Simulation summary

compound  space group  case  functional  result  measured
BaTiO3  Amm2  Fe substituting for Ti, 1 in 6  DFT-PBE  cell length a 3.979 Å; unit cell dimension b 5.827 Å; c lattice constant 5.827 Å; ⟨d⟩ from the doped site to its 4 NNs 1.913 Å; relative change in volume per atom -0.369 %  -
CdI2-type HfS2  -  biaxially strained by +3% in the (0001) plane  PBE+D3(BJ)  cell length a 3.706 Å; c lattice constant 5.689 Å  unstrained HfS2 (1T, P-3m1): a = 3.63 Å
cubic FeMn  Pm-3m  zinc atom occupying a manganese lattice site, 6.25% Zn-doped  DFT (LDA)  cell length a 2.743 Å; ⟨d⟩ from the doped site to its 8 NNs 2.423 Å; relative change in volume per atom 0.166 %  -
rhombohedral ZnSiN2  R3m  -  PBE+D3(BJ)  cell length a 3.060 Å; c lattice constant 15.56 Å  -
orthorhombic Cu3Ni  Pmmm  -  DFT-PBE  cell length a 2.545 Å; unit cell dimension b 3.572 Å; c lattice constant 5.099 Å; density 8.934 g/cc; avg. NN distance r_NN 2.523 Å; minimum nearest-neighbour distance 2.511 Å  -
MgAgSb  I-4m2  S substituting for Sb, under +1.2% of biaxial strain in the (001) plane, 1 in 8  DFT-PBEsol  cell length a 4.631 Å; c lattice constant 6.301 Å; ⟨d⟩ from the doped site to its 4 NNs 2.763 Å; relative change in volume per atom -1.067 %  -
monoclinic Ti2WNbO8  Cm  -  DFT (r2SCAN)  cell length a 9.885 Å; unit cell dimension b 3.803 Å; c lattice constant 7.972 Å  -
tetragonal NbKO3  -  tungsten atom occupying a niobium lattice site, doped with 16.7% tungsten and biaxially strained by +2.25% in the (001) plane  DFT (LDA)  cell length a 4.036 Å; c lattice constant 3.917 Å; ⟨d⟩ from the doped site to its 6 NNs 1.949 Å; relative change in volume per atom -0.461 %  -
orthorhombic PtZrSi2  Pmc21  -  DFT-PBEsol  cell length a 3.041 Å; unit cell dimension b 6.930 Å; c lattice constant 6.150 Å; density 8.776 g/cc; avg. NN distance r_NN 2.552 Å; minimum nearest-neighbour distance 2.462 Å  -
triclinic Bi3Sb3Se4Te5  P1  -  r2SCAN+D3(BJ)  cell length a 4.221 Å; unit cell dimension b 10.50 Å; c lattice constant 11.17 Å  -
C15 Cu2Mg  -  -  DFT-PBE  cell length a 7.047 Å  a = 7.04 Å (Cu2Mg type (C15))
C15 W2Hf  Fd-3m  -  DFT (r2SCAN)  cell length a 7.587 Å  a = 7.571 Å (diffraction)
wurtzite AlN  P63mc  gallium atom occupying an aluminum lattice site, on 1 of 18 sublattice sites  DFT-PBEsol  cell length a 3.117 Å; c lattice constant 4.997 Å; ⟨d⟩ from the doped site to its 4 NNs 1.943 Å; relative change in volume per atom 0.490 %  -
trigonal Mo4S2Se5Te  P3m1  -  r2SCAN+D3(BJ)  cell length a 3.295 Å; c lattice constant 25.98 Å  -
WO3  Cmcm  -  DFT-PBEsol  cell length a 5.453 Å; unit cell dimension b 5.476 Å; c lattice constant 7.460 Å; density 6.914 g/cc; average distance from W to its 6 nearest neighbors 1.922 Å  WO3 (monoclinic, P21/c): density = 7.2 g/cm³
HfSnO4  Cmmm  under -0.8% of biaxial strain in the (010) plane ({110} on the underlying tetragonal axes)  DFT-PBEsol  cell length a 6.720 Å; unit cell dimension b 6.842 Å; c lattice constant 3.169 Å  -